When a (110)-oriented slab of strontium technetium oxide SrTcO₃ (thickness: approx. 10 Å, indexing: ordered cell) is calculated with HSE06, the calculated E_gap is 1.65 eV.
We ran MVS on Cd1 F8 H4 Sr1 in No. 22 and found that its calculated E_gap is 7.01 eV.
We ran r²SCAN+SOC on tetragonal MoB (100) (6.2 Å thick film) and found that its calculated E_gap is 0.00 eV. Measurements on bulk MoB (α, I41/amd) find a band gap of 0 eV (metallic, no gap).
When a (110)-oriented slab of Sr₂MgZn intermetallic (ca. 14 Å thick, in the ordered crystal's own setting, outermost Zn sites occupied by Ag) is calculated with HSE06, the calculated E_gap is 0.00 eV.
We ran rev-vdW-DF2 on HfZrS4 in Cm and found that its calculated E_gap is 0.90 eV.
When Mo3 Nb1 S4 Se4 in No. 8 is calculated with LDA, the calculated E_gap is 0.00 eV.
When the (100) facet of molybdenum manganese boride MoMn₂B₄ in No. 71 (4.5 Å thick film) is calculated with PBEsol+DMFT, the calculated E_gap is 0.00 eV.
When Ge1 Si2 Ti2 V1 in No. 65 is calculated with TM, the calculated E_gap is 0.00 eV.
We ran HSE12s on the (100) facet of TaMo intermetallic in No. 129 (9.6 Å thick film) and found that its calculated E_gap is 0.00 eV.
When the potassium silver chloride K₄AgCl₅ in No. 79 is calculated with PBEsol, the calculated E_gap is 3.02 eV.
We ran HSE06 on the (11-20) facet of uranium copper phosphide UCu₂P₂ in No. 164 (7.7 Å thick film) (remark: doubtful) and found that its calculated E_gap is 0.56 eV.
We ran HSE06 on the (010) facet of Pd₅Au₂Zn₂ intermetallic in No. 12 (4.0 Å thick film) and found that its calculated E_gap is 0.00 eV.
When the (001) facet of NbMo₂ intermetallic in No. 139 (19.1 Å thick film) is calculated with PBEsol, the calculated E_gap is 0.00 eV.
When the tungsten molybdenum germanide WMo₄Ge₁₀ in No. 69 is calculated with LDA, the calculated E_gap is 0.00 eV.
We ran r2SCAN on the lanthanum scandium oxide LaScO₃ in No. 167 and found that its calculated E_gap is 4.63 eV. In experiments on LaScO3 (Pnma), the band gap is 6.0 eV (onset of optical conductivity).
When the (100) facet of Hf₂Ga₅ intermetallic in No. 127 (14.0 Å thick film) is calculated with LDA, the calculated E_gap is 0.00 eV.